At the DFT-r2SCAN level, trigonal Zr3Ni3CuSn3 [P3m1] shows a volume of 17.8 Å³ per atom.
According to DFT-r2SCAN, tetragonal EuAg5Cd [I-4m2] has a volume of 20.5 Å³ per atom.
At the DFT-PBE level, BaScGe [P4/nmm] shows a volume of 30.0 Å³ per atom.
At the r2SCAN+rVV10 level, trigonal Na2ThP2 [P-3m1] shows a volume of 24.3 Å³ per atom.
According to r2SCAN+rVV10, Ca2AsI [R-3m] has a volume of 30.4 Å³ per atom. Experimentally, Ca2AsI (R-3m) has a volume of 31.10 Å³/atom (diffraction).
According to DFT-r2SCAN, orthorhombic Ti2Sn3 [Cmce] has a volume of 20.9 Å³ per atom.
At the DFT-r2SCAN level, tetragonal MgCoGe [P4/nmm] shows a volume of 15.2 Å³ per atom.
At the r2SCAN+rVV10 level, Y3Th5Ru8 [Pm-3m] shows a volume of 21.1 Å³ per atom.